DFT results

Formula	Space group	System	Functional	Remark	Result	expt.
Ba1 Bi2 Mn1 Nb1	I-4m2	-	MS2	-	magnetization M 0.41 μB/atom	-
Cd1 O2 Sn1	P4/nmm	-	PBEsol+D3(BJ)	doubtful: it includes the strain energy of another functional's geometry	heat of formation -1.10 eV/atom	-
Cd1 Hg2 Mg1 S4	Pmm2	-	PET-MAD-S 1.6 (machine-learned potential)	-	bulk modulus 57 GPa	-
Ge6 Si5 Sn1	P3m1	-	PET-OMat-S (machine-learned potential)	-	atomic volume 23.1 A^3/atom	-
PbTe (lead monotelluride)	P6_3/mmc	-	DFT-LDA	-	computed band gap 0.00 eV	PbTe (phase not stated): band gap = 0.32 eV (290 K, direct, at L point)
Rh6 Ta1 W1	P4/mmm	-	GGA-PBE	-	DOS within ~0.2 eV of EF 0.574 states/eV per atom; Hill shear modulus 163.1 GPa; VRH-averaged elastic modulus E 409.1 GPa; elastic stiffness c11 444.4 GPa; elastic stiffness c12 194.6 GPa; elastic stiffness c13 194.0 GPa	-
Hf1 Nb1 O4	P-4m2	+3.6% [001] uniaxial strain, lateral dimensions fixed	GGA-PBEsol	-	nearest-neighbor distance averaged over all atoms 2.036 Å; shortest O–X distance (X in the first shell) 2.025 Å; longest O–X distance (X = first-shell neighbor) 2.651 Å	-
YAl3O6	R3	+2.4% uniaxial strain along [0001]	r²SCAN	-	electron effective mass 0.46 m_e	-
ordered W0.5Mo0.5O3	P2_1/m	biaxially strained by +1% in the (001) plane	rev-vdW-DF2	-	computed smallest direct gap 2.174 eV	-
Ge2 S5 Sb2	-	atomically thin sheet	HSEsol	-	computed band gap 0.97 eV	-
Al2 Ir1 Ti1	I4/mmm	-	GGA-PBEsol	-	DOS within ~0.2 eV of EF 0.825 states/eV per atom; average electron speed at the Fermi level 2.663 10⁵ m/s; spin polarization near the Fermi level 77.70 %; largest local magnetic moment (spin contribution) 0.929 μ_B	-
ordered Mg0.75Zn0.25F2	C2/m	-	GGA-PBEsol	-	heat of formation -3.23 eV/atom	-
kesterite AZTS	-	-	GGA-PBEsol	-	heat of formation -0.41 eV/atom	-
As1 B3 P2	I-4m2	-	GGA-PBEsol	without LO-TO splitting	highest-frequency Γ mode without LO–TO splitting 783 cm-1	-
NiSi2	Fm-3m	-1% uniaxial strain along [001]	GGA-PBEsol	-	atomic volume 13.0 A^3/atom	unstrained NiSi2 (Fm-3m): volume = 13.17 Å³/atom (diffraction)
I2 K4 Se2 Sr1	P4/mmm	-	GGA-PBEsol	-	heat of formation -1.30 eV/atom	-